First-principles data

crystal	symmetry	case	theory	remark	result	measured
ordered WS0.5Se1.5	-	atomically thin sheet	HSE06@PBE	doubtful	electron affinity 3.4 eV	-
NbSiCSn	No. 160	-	r2SCAN+rVV10	-	density of states within about 0.2 eV of the Fermi level 0.632 states/eV per atom	-
SnGeSiO6	P2	-	DFT (PBEsol)	doubtful	hole mass (harmonic mean over directions) 2.379 m_e	-
PtGe3Se3Te	No. 123	-	PET-OMAD-S (machine-learned potential)	-	volume 21 Å³/atom	-
NaCl-type CdTe	-	-	DFT (PBE)	-	formation energy -0.3 eV/atom	CdTe (F-43m): formation enthalpy -92.5 kJ/mol (single crystal, 298 K)
Li2FCl	No. 123	-	MS2	doubtful: it includes the strain energy of another functional's geometry	formation energy -2.2 eV/atom	-
AlB5P6	Amm2	-	rev-vdW-DF2	-	longest distance from Al to its first shell of neighbours 2.178 Å	-
PdGa2	No. 140	-	PET-MAD-S 1.6 (machine-learned potential)	-	formation energy -0.4 eV/atom	-
cuprite (Cu2O)	-	biaxial ε_∥ = +0.8%, (001) plane	GW (G0W0 from PBE)	-	calculated band gap 1.2 eV	unstrained Cu2O (Pn-3m): band gap 2.1 eV (direct)
CsCl-type CsBr	Pm-3m	at 3 GPa	PBEsol+D3	-	hole mass (harmonic mean over directions) 0.833 m_e	-
GeSe	-	atomically thin sheet	DFT (PBEsol)	doubtful	mean electron effective mass 0.12 m_e	-
GaAlAsBi	No. 24	in the GaAlAsSb lattice	HSE06 hybrid DFT	-	calculated smallest direct gap 0.889 eV	-
CePbGa2O6	No. 155	uniaxial strain ε = -1.5% along [0001]	MACE-MPA-0 (machine-learned potential)	-	volume 12 Å³/atom	-
ScCu2GaO4	No. 164	-	DFT (PBEsol)	without LO-TO splitting	highest zone-center phonon frequency 744 cm-1	-
Hf3S4Se2	-	atomically thin sheet, biaxial strain ε_∥ = -1.5%	HSE06@PBE	-	calculated band gap 1.6 eV	-
ordered Cs0.5Na0.5Cl	No. 166	-	HSE06@PBE	-	calculated smallest direct gap 5.849 eV	-
CoRu2P2O10	P21/c	-	r2SCAN meta-GGA	-	largest spin moment on one atom 2.690 μB	-
Ta3Mn3Sn2	No. 187	-	MACE-MPA-0 (machine-learned potential)	-	shear modulus (Hill average) 33.87 GPa; Young's modulus (Hill average) 91.92 GPa; elastic constant C11 171.6 GPa; elastic constant C12 107.2 GPa; elastic constant C13 61.45 GPa; elastic constant C33 167.2 GPa	-
rock-salt RbBr	-	biaxial ε_∥ = +1%, (001) plane	GW (G0W0 from PBE)	-	calculated band gap 6.7 eV	unstrained RbBr (rocksalt, Fm-3m): band gap 7.4 eV
HfTa2TiO8	No. 35	-	DFT (PBEsol)	-	volume 12 Å³/atom	-
MgZn5O6	No. 156	-	SCAN	doubtful: it includes the strain energy of another functional's geometry	formation energy -1.9 eV/atom	-
Rb2Cs2PBr	No. 166	-	DFT (PBE)	doubtful	elastic constant C44 4.38 GPa; Poisson's ratio (Hill average) 0.283; longitudinal speed of sound in a polycrystal 2.075 km/s; transverse speed of sound in a polycrystal 1.142 km/s; elastic Debye temperature 102.0 K	-
rock-salt ScAs	Fm-3m	-	r2SCAN meta-GGA	-	density of states within about 0.2 eV of the Fermi level 0.108 states/eV per atom	-
InAl4N5	R3m	-	SevenNet-0 (machine-learned potential)	-	lowest optical phonon at the zone centre (negative if imaginary) 83.52 cm⁻¹	-
In3GaP2As2	No. 8	+1% strain along [010], no Poisson relaxation	HSE06@PBE	-	calculated smallest direct gap 0.797 eV	-
Ta2NbWC4	No. 187	biaxial ε_∥ = -2%, (0001) plane	DFT (PBEsol)	-	volume 11 Å³/atom	-
delta-GaSe	-	-	HSE06@PBE	-	calculated band gap 1.5 eV	GaSe (P63mc): band gap 3.0 eV (film, 2 layers, 77 K, scanning tunnelling spectroscopy)
boron subarsenide (B6As)	-	-	r2SCAN meta-GGA	-	mean electron effective mass 0.33 m_e	-
AgP2	P21/c	-	rSCAN	doubtful: it includes the strain energy of another functional's geometry	formation energy 0.0 eV/atom	formation enthalpy -11 kcal/mol, or -0.159 eV/atom (298 K)
KSnI2Br	No. 123	-	DFT (PBEsol)	-	density 3.824 g/cm³; mean distance to the nearest neighbour 3.199 Å; lattice constant a 6.125 Å; lattice constant c 5.691 Å; mean distance from the Sn site to its 6 nearest neighbours 2.990 Å	-
CoPtCu	No. 156	-	DFT (PBE)	not the ground state	net magnetic moment 0.0 μB/atom	-
Ni2ZnPb	Fm-3m	-	r2SCAN meta-GGA	-	formation energy 0.1 eV/atom	-